Calculated properties

Task: estimate the r2SCAN+rVV10 result for intermetallic TiPt8 [I4/mmm].
Answer: ΔE_f -0.5 eV per atom

Q: What does DFT (r2SCAN) give for the (210) surface plane of intermetallic Ti2Ga3 [P4/m]?
A: The surface energy per unit area is 1.6 J/m2.

Q: What does DFT (r2SCAN) give for Nb3Sb2Te5 [I-43m]?
A: The ΔE_f is -0.5 eV per atom.

Q: What does r2SCAN+rVV10 give for ScIn3S6 [R3]?
A: The ΔE_f is -1.1 eV per atom.

Task: estimate the DFT (r2SCAN) result for cubic Laves phase HfW2.
Answer: D_calc 16.69 g/cc, energy above the convex hull of competing phases -170 meV atom⁻¹, atomization energy per atom 7.64 eV per atom and density of states at the Fermi level 0.36 per eV per atom
As measured, it has a density of 17.03 g/cm³ (Cu2Mg type).

Task: estimate the DFT (r2SCAN) result for NiIr3Si2 (nickel iridium silicide) [P2_1/m].
Answer: D_calc 14.93 g/cc, energy above the convex hull of competing phases 71 meV atom⁻¹, atomization energy per atom 6.38 eV per atom and density of states at the Fermi level 0.52 per eV per atom

Q: What does an optimally tuned hybrid (PBE-based) give for HgMoO4 (mercury molybdenum oxide) [C2/c]?
A: The tuned short-range Hartree–Fock exchange fraction is 20.1 % and the quadratic spread of the Wannier function used to tune the functional is 1.04 Å².

Q: What does r2SCAN+rVV10 give for the (001) surface plane of Cd3BeTe4 (cadmium beryllium telluride) [I-42m]?
A: The surface energy per unit area is 0.5 J/m2.

Q: What does hybrid DFT (HSE06) give for Sb2O3 [Fd-3m]?
A: The cell volume per atom is 19 Å^3/atom.
Experiment gives Sb2O3 (Fd-3m) a volume of 17.34 Å³/atom (diffraction).

Q: What does r2SCAN+rVV10 give for the (10-11) surface plane of LaAl2Ge2 (lanthanum aluminum germanide) [P-3m1]?
A: The surface energy per unit area is 0.9 J/m2.

Task: estimate the DFT (r2SCAN) result for UHf2N4 (uranium hafnium nitride) [Cmcm].
Answer: bulk modulus B_0 229 GPa

Q: What does vdW-DF-cx give for orthorhombic SiAs2 [Pbam]?
A: The calculated electronic band gap is 0.7 eV.